DFT results

| Formula | Space group | Case | Functional | Remark | net magnetization [μB/atom] | experiment |
|---|---|---|---|---|---|---|
| Sc6CoNi | Pmmm, orthorhombic | - | BEEF-vdW | - | 0.01 | - |
| Ba3Fe2SnO9 | P-3m1, trigonal | - | r²SCAN | - | 0.53 | - |
| MnPd4 | P-1 | - | r²SCAN | - | 0.00 | - |
| LaVO3 | Imma, orthorhombic | - | PBEsol+SOC | - | 0.00 | - |
| post-perovskite Fe2O3 | - | (001) in-plane biaxial strain of -2.4% | rMS-RPBEl | - | 1.87 | unstrained Fe2O3 (γ (maghemite), cubic): saturation moment per atom 0.48 μB |
| CaFeSb2 | P4/nmm, tetragonal | at 3 GPa | r²SCAN | - | 0.00 | - |
| Mn6PtPd | Fm-3m, cubic | - | v2-sregTM | - | 0.64 | - |
| Th3P4-type U3Sb4 | - | (111) in-plane biaxial strain of +2.4% | GGA-PBEsol | - | 0.86 | unstrained U3Sb4 (Th3P4 type, I-43d): saturation moment per atom 0.686 μB |
| GdH3 | P6_3/mmc, hexagonal | +2% biaxial strain in (0001), no Poisson relaxation | GGA-PBEsol | - | 1.75 | - |
| Ba2UCrO6 | Fm-3m | - | PBEsol+U+SOC | - | 0.38 | - |
| PuSb | P4/mmm | - | TM | - | 2.91 | PuSb (Fm-3m): saturation moment per atom 0.335 μB (magnetization along the easy [100] axis) |
| CoNi2Sn | P4/mmm, tetragonal | - | optB88-vdW+SOC | - | 0.27 | - |
| MoF5 | C2/m | - | HSE06+D3(BJ) | - | 0.17 | - |
| BaFe2Se4 | I4/m | +1.5% biaxial strain in the (001) plane | GGA-PBEsol | not the ground state | 0.22 | - |
| SmRuGe | P4/nmm, tetragonal | using the SmFeGe cell parameters | GGA-PBEsol | - | 2.02 | - |
| MnCl3 | R-3, rhombohedral | - | HSE | - | 1.00 | - |
| EuFCl | P4/nmm, tetragonal | +1% [001] uniaxial strain | GGA-PBEsol | - | 2.33 | - |
| HfCrAl6 | P4/mmm | - | GGA-PBEsol | - | 0.21 | - |
| Ta2Co6B | Fm-3m, cubic | ferromagnetic configuration | MS-B86bl | - | 0.11 | - |
| Ba2DySbO6 | Fm-3m, cubic | - | GGA-PBEsol | - | 0.50 | - |
| MnFe2Si | P4/mmm, tetragonal | parallel spin configuration | r²SCAN | - | 0.75 | MnFe2Si (Fm-3m): saturation moment per atom 0.65 μB (magnetization) |
| CoNi5 | Cmmm, orthorhombic | - | BEEF-vdW | - | 0.80 | - |
| NpS2 | P4/nmm, tetragonal | - | GGA-PBEsol | - | 1.19 | - |
| MnSi2 | Fm-3m, cubic | - | OFR2 | - | 0.63 | - |